Benchmark for BaNi2As2 (C2/m)

Band gap. Calculations give 0.00 eV with AM05, 0.00 eV with revTPSS, 0.00 eV with optB86b-vdW, 0.00 eV with HSE06, 0.00 eV with r2SCAN, 0.00 eV with RPBE, 0.00 eV with MS2, 0.00 eV with optB88-vdW, 0.00 eV with PBE, 0.00 eV with PBEsol, 0.00 eV with revPBE, 0.00 eV with PBE+SOC, 0.00 eV with rSCAN and 0.00 eV with LDA. Measurements give 0 eV (a metal, no gap).